DFT results

Within B3LYP, a Cu substitutional on K in Cl2KRb in P4/mmm, tetragonal (on 1 of 8 sublattice sites) is found to have a calculated width of the largest electronic gap close to E_F of 4.865 eV and a calculated gap between the highest occupied and lowest unoccupied levels of 4.865 eV. Within GGA-PBE, a neutral H interstitial in Co2NiSi6 in P-3m1, trigonal (36-atom simulation cell) is found to have a greatest distance moved by any host atom of 0.138 Å. LiPd3Pt6 in Pm, monoclinic was studied in optB88-vdW, where its density of states within about 0.4 eV of the Fermi energy equals 1.150 states/eV per atom. Within WC, a (100)-oriented surface of HfO4Ti in C2/m, monoclinic (10.0 Å slab) is found to have an ionisation energy of 5.78 eV. Within PET-MAD-S 1.6 (machine-learned potential), β-Ga2O3 is found to have a cell volume per atom of 10.5 A^3/atom. As measured, it has a volume of 10.44 Å³/atom (273 K, diffraction). A sheet of PbSiCTe in R3m (1 layer) was studied in rVV10, where its cleavage energy E_cl equals 0.27 J/m2. A (001)-oriented surface of Ag2Ni3Sn2 in C2/m, monoclinic (5.1 Å slab) was studied in PET-OMat-S (machine-learned potential), where its surface formation energy equals 1.04 J/m2. Co12Ir3Pd in P-6m2, hexagonal was studied in SevenNet-l3i5 (machine-learned potential), where its cell volume per atom equals 12.2 A^3/atom. Within GGA-PBE, a (11-20)-oriented surface of AsGa2Sb in P3m1, trigonal (8.5 Å slab) is found to have a ⟨d_NN⟩ of 2.522 Å, a z_max − z_min of the slab's atomic positions of 7.191 Å and a shortest nearest-neighbor distance of 2.452 Å. A Si substitutional on P (site 3 of 3) in BGa3P3Sb in Pmm2, orthorhombic (on 1 of 12 sublattice sites) was studied in PBEsol+D3(BJ), where its density of states within about 0.4 eV of the Fermi energy equals 0.083 states/eV per atom. GeSi4 in Cm, monoclinic was studied in GGA-PBEsol, where its unit-cell edge length a equals 6.717 Å, its unit-cell parameter b equals 19.40 Å and its lattice parameter c equals 3.885 Å. A thin (11-20)-oriented layer of HfSn (about 8 Å thick, with beryllium in place of the outermost hafnium) was studied in GGA-PBEsol, where its ⟨d_NN⟩ equals 2.796 Å, its out-of-plane distance between the outermost atoms equals 6.247 Å and its minimum distance d_min from a substitution site to any atom in the rest of the slab equals 2.536 Å. Within GGA-PBE, a (100)-oriented surface of NbO4Ti in I-4m2, tetragonal (7.8 Å slab) is found to have an E_vac − E_F of 3.82 eV. Within r²SCAN, the (010) surface of AgCuS in Cmcm (10.1 Å film) is found to have an ionisation energy of 4.95 eV. A (010)-oriented surface of GeSi3W2 in Cmmm, orthorhombic (7.9 Å slab) was studied in GGA-PBEsol, where its E_vac − E_F equals 4.49 eV. A (010)-oriented surface of Au2GeNa2Pb in Cm, monoclinic (9.3 Å slab) was studied in r²SCAN, where its E_vac − E_F equals 3.71 eV.